Calculated properties

crystal  symmetry  system  method  remark  result  expt.
(10-10) LaPdGa surface  P-62m, #189  d_slab = 12.4 Å  PET-OMat-S (machine-learned potential)  -  E_surf 0.91 J m-2  -
Zr2AuZn  P4/mmm, #123  neutral Zn vacancy, relative to the pure elements, supercell of 32 atoms  PET-OMat-S (machine-learned potential)  -  formation enthalpy 1.90 eV  -
V2MoSi  Ama2, #40  neutral Si vacancy, relative to the pure elements, supercell of 32 atoms  SCAN+rVV10  doubtful: it includes the strain energy of another functional's geometry  formation enthalpy 5.47 eV  -
LaZrN2  R-3m, #166  C on the N site, sublattice concentration 1/14  GGA-PBEsol  -  substitution energy E_sub 2.79 eV  -
La2Rh3PtP4  C222, #21  neutral La vacancy, simulation box of 30 atoms  r2SCAN+SOC  -  density of states N(E) averaged over approximately E_F ± 0.4 eV 0.507 states/eV per atom  -
InAu2Bi  Pmmn, #59  neutral In vacancy, simulation box of 32 atoms  r²SCAN  -  density of states N(E) averaged over approximately E_F ± 0.4 eV 0.380 states/eV per atom  -
ordered Mg0.25Cd0.5Zn0.25Te  Pmm2, #25  neutral Mg vacancy, simulation box of 32 atoms  r²SCAN  doubtful: the moment doesn't fit the electron count, so bands are partly filled on this k-mesh  net spin magnetisation per cell 0.889 μB; maximum local spin moment 0.122 μB  -
(110) Mn2FePtNi2 surface  P4mm, #99  d_slab = 7.7 Å  HSE  doubtful: the run may have ended in a false, metastable or unconverged electronic or spin state  density of states N(E) averaged over approximately E_F ± 0.2 eV 0.190 states/eV per atom; near-E_F spin polarization 16.85 %; maximum local spin moment 4.436 μB  -
Nb2WReSe8  Pmm2, #25  Ta on the Re site, sublattice concentration 1/4  HSE06+D3(BJ)  doubtful  net spin magnetisation per cell 0.001 μB  -
PtPd3Te8  P-3m1, #164  -  HSE  -  density of states N(E) averaged over approximately E_F ± 0.4 eV 0.366 states/eV per atom  -
Ge5Si  P31m, #157  Al on the Si site, sublattice concentration 1/6  HSE  doubtful: it includes the strain energy of another functional's geometry  substitution energy E_sub 0.38 eV  -
Nb3CoC4  Pm-3m  -  GGA-PBEsol  -  theoretical electronic band gap 0.00 eV  -
Heusler Ni2CuSb  -  neutral Cu vacancy, simulation box of 32 atoms  r²SCAN  -  average nearest-neighbor outward relaxation at the defect site 0.035 angstrom; largest host-atom relaxation distance 0.047 angstrom  -
BaGa3Al  I4mm  (100) surface, 9.1 Å film  MACE-MPA-0 (machine-learned potential)  -  E_surf 0.61 J m-2  -
inverse perovskite Sr3GeO  Pnma, #62  -  r²SCAN  -  V/N 25.9 A^3/atom  volume 25.73 Å³/atom (diffraction)
Ta3Ru4Al  R-3m, #166  -  GGA-PBEsol  -  density of states N(E) averaged over approximately E_F ± 0.2 eV 0.785 states/eV per atom; G_H 56.81 GPa; isotropic Young's modulus in the Voigt–Reuss–Hill (VRH) scheme 159.1 GPa; elastic stiffness constant C11 395.9 GPa; elastic stiffness constant C12 212.9 GPa; elastic stiffness constant C13 192.6 GPa  -
ordered Mg0.625Zn0.375  C2/m, #12  Ga on the Zn site (next to 8 Mg and 4 Zn), sublattice concentration 1/12  r²SCAN  -  density of states N(E) averaged over approximately E_F ± 0.4 eV 0.299 states/eV per atom  -
Rh2Si  Pnma  -  r²SCAN  -  V/N 13.1 A^3/atom  -
CuZnAs  P-3m1, #164  -  PET-MAD-S 1.6 (machine-learned potential)  -  K_0 87 GPa  -
Cr23C6  Fm-3m, #225  Sc on the Cr site (12-fold site), sublattice concentration 1/23  LDA  -  substitution energy E_sub 0.18 eV  -
Ru2NiAg  Cmmm  In substituting for Ag, 1 in 9  MS-PBEl  -  density of states N(E) averaged over approximately E_F ± 0.4 eV 1.314 states/eV per atom  -
Y4Au3Zn  P4/mmm, #123  Sn on the Zn site, sublattice concentration 1/4  WC  -  density of states N(E) averaged over approximately E_F ± 0.4 eV 0.731 states/eV per atom  -
Ga2AlN3  C2221, #20  -  HISS  -  theoretical largest energy gap near the Fermi level 4.707 eV; theoretical HOMO-LUMO gap 4.707 eV  Ga2AlN3 (alloy, P63mc): band gap 4.09 eV (film, photoluminescence peak)
RuCo2Ni2Al5  Cm, #8  -  HSE  doubtful: it includes the strain energy of another functional's geometry  E_form -0.74 eV atom⁻¹  -
CaCuZnAl  R3m, #160  -  MS-PBEl  -  theoretical electronic band gap 0.00 eV  -
SrAgIn2  R-3m  (11-20) surface, 4.7 Å film  optPBE-vdW  -  density of states N(E) averaged over approximately E_F ± 0.2 eV 1.038 states/eV per atom  -
(100) YPd2Ga surface  Pnma, #62  d_slab = 10.9 Å  r²SCAN  -  E_surf 1.58 J m-2  -
(010) Zr2NiSi2 surface  C2/m, #12  d_slab = 5.8 Å  GGA-PBEsol  -  E_vac − E_F 4.12 eV  -
(010) ScNbP surface  Pnma, #62  d_slab = 5.3 Å  GGA-PBEsol  -  E_surf 2.29 J m-2  -
Sr2CoPtO6  I4/m, #87  -  HSE  -  net spin moment 0.30 μB/atom  -
(100) BaCoO3 surface  Cmcm, #63  d_slab = 11.4 Å  r2SCAN+rVV10  -  E_surf 0.81 J m-2  -
HfTiInN  P-3m1  (10-10) surface, 8.2 Å film  r²SCAN  -  E_vac − E_F 3.86 eV  -